Within MACE-MPA-0 (machine-learned potential), IrFe2Ni (P3m1) is found to have a cell volume per atom of 12.8 A^3/atom.

TaW4 (R-3m) was studied in DFT (PBE), where its cell volume per atom equals 16.4 A^3/atom.

hcp calcium metal (P6_3/mmc) (hexagonal close-packed starting structure) was studied in PET-OMat-S (machine-learned potential), where its cell volume per atom equals 42.4 A^3/atom. In the lab, Ca (Fm-3m) shows a volume of 43.93 Å³/atom (298 K, diffraction).

Within PET-MAD-S 1.6 (machine-learned potential), rutile-type iridium dioxide (-0.8% axial strain in the [100] direction) is found to have a cell volume per atom of 10.6 A^3/atom. Measurements on unstrained IrO2 (P42/mnm) find a volume of 10.68 Å³/atom (diffraction).

Within DFT (PBEsol), hcp cobalt metal ((0001)-plane biaxial strain: -1%) is found to have a cell volume per atom of 10.2 A^3/atom. Measurements on unstrained Co (P63/mmc) find a volume of 11.07 Å³/atom (diffraction).

Within DFT (PBEsol), BiRuAl2O6 (R3) (at 5 GPa) is found to have a cell volume per atom of 10.2 A^3/atom.

GeAs2S2Te2 (Imm2) (2 GPa) was studied in r2SCAN meta-GGA, where its cell volume per atom equals 24.1 A^3/atom.

Zr4Co7Ge6 (Im-3m) ((001)-plane biaxial strain: -0.8%) was studied in DFT (PBEsol), where its cell volume per atom equals 13.7 A^3/atom.

V2WTa2C5 (R-3m) was studied in DFT (PBEsol), where its cell volume per atom equals 10.0 A^3/atom.

MgNi3B2 (P6422) was studied in DFT (PBE), where its cell volume per atom equals 10.0 A^3/atom.

silver bismuth diselenide (AgBiSe2) (R-3m) was studied in revTPSS, where its cell volume per atom equals 32.3 A^3/atom. In experiments on AgBiSe2 (P-3m1), the volume is 24.80 Å³/atom (diffraction).

W2HfS4Se2 (Cm) was studied in PBE+D3(BJ), where its cell volume per atom equals 19.4 A^3/atom.